Computed values

compound & space group & theory & remark & theoretical bandgap energy [eV] & experimental value \\
\hline
GaSiO$_3$ & P4$_3$2$_1$2 & HSE06 & - & 4.8 & - \\
Ag$_4$SiO$_4$ & P4$_2$/n & PBEsol & - & 0.7 & - \\
KHgCl$_3$ & Pnma & HSE06 & - & 4.0 & - \\
HfCuSiAs & P4/nmm & PBEsol & - & 0.0 & - \\
TmNbO4 & C2/c & HSE06 & 4f levels left out & 5.3 & - \\
chernovite-(Y) (YAsO$_4$) & - & r2SCAN+rVV10 & - & 4.9 & - \\
DyZnAsO & P4/nmm & HSE06 & 4f levels left out & 1.8 & - \\
wurtzite InP & P63mc & HSE06 & - & 1.4 & InP (P63mc): band gap 1.42 eV (nanostructure, 300 K, photoluminescence) \\
YPt$_4$Ag & F$\bar{4}$3m & r2SCAN+rVV10 & - & 0.0 & - \\
Sr$_3$Ge$_2$Sb$_4$ & P2$_1$/c & DD-r2SCANH with spin-orbit coupling & - & 0.9 & - \\
AgTeO$_3$ & P2$_1$/m & r2SCANh & - & 2.6 & - \\
AgCdGaTe3 & Cm & HSE06 & - & 0.7 & - \\
Rb$_2$MgGeTe$_4$ & I$\bar{4}$2m & r2SCAN & - & 1.2 & - \\
MgGeAs$_2$ & I$\bar{4}$2d & an optimally tuned hybrid with spin-orbit coupling & - & 1.6 & - \\
Na$_3$HfNbSi$_3$O$_{12}$ & Cc & DD-r2SCANH with spin-orbit coupling & - & 6.5 & - \\
LaRhF$_6$ & R$\bar{3}$ & DD-RSH-CAM with spin-orbit coupling & - & 8.4 & - \\
Cs$_2$Sb$_3$Te$_6$ & C2/m & r2SCAN+rVV10 & - & 0.0 & - \\
NaTa$_3$O$_8$ & P2$_1$/c & HSE06 & - & 5.2 & - \\
TlLaF4 & P4/mmm & HSE06 & - & 5.1 & - \\
NaZnAsO$_4$ & P6$_3$ & r2SCANh & - & 4.7 & - \\
Y$_2$BeO$_4$ & Pnma & PBEsol & - & 4.1 & - \\
CaTe$_3$O$_8$ & C2/c & HSE06 & - & 3.9 & - \\
Pb$_3$CdNb$_2$O$_9$ & Cm & G0W0 with spin-orbit coupling & - & 4.1 & - \\
Gd$_3$InO$_6$ & R$\bar{3}$ & r2SCAN+rVV10 & - & 3.9 & - \\